Calculated properties

ZnSi (space group #166) | WC (remark: doubtful) | mean carrier speed at the Fermi energy: 11.33 10⁵ m/s
In$_{5}$SnBi$_{2}$SbTe (space group #1) | r2SCAN+D3(BJ)-ATM | V/N: 37 A^3/atom
W8Hg (space group I4/mmm), on the lattice of Ta8Hg | HSE12s | density of states within about 0.2 eV of the Fermi energy: 0.692 states/eV per atom
SnSi$_{2}$ (space group #119), under biaxial strain of +2% in the (001) plane, other dimensions fixed | evGW0@r2SCAN | computed minimum direct band gap: 0.772 eV
MgHg$_{3}$SeTe$_{3}$ (space group #160), -0.8% (0001) biaxial strain | HISS | V/N: 33 A^3/atom
fcc copper, uniaxially strained by -1% along [110] | DFT (LDA) | V/N: 11 A^3/atom; vs expt.: unstrained Cu (Fm-3m): volume = 11.81 Å³/atom (diffraction)
BaAs$_{2}$N (space group #12) | DFT-PBEsol | compression modulus: 48 GPa
KNaZn$_{2}$As$_{2}$ (space group #164), using the KNaZn$_{2}$P$_{2}$ cell parameters | DFT-PBEsol | computed band-gap energy: 0.7 eV
RhCu$_{2}$Al$_{3}$ (space group #123) | rSCAN (remark: doubtful: it includes the strain energy of another functional's geometry) | heat of formation: -0.5 eV atom⁻¹
CaLuS$_{2}$ (space group #194) | DFT-r2SCAN | heat of formation: -2.2 eV atom⁻¹
ordered MgTe$_{0.25}$Se$_{0.75}$ (space group #215) | DFT-PBEsol | V/N: 28 A^3/atom
A15 Nb$_{3}$Ir, +1% (001) biaxial strain | DFT-r2SCAN | density of states within about 0.2 eV of the Fermi energy: 0.564 states/eV per atom | strain-induced change in total energy: 5.293 meV per atom | avg. in-plane stress (+ = tension): 4.854 GPa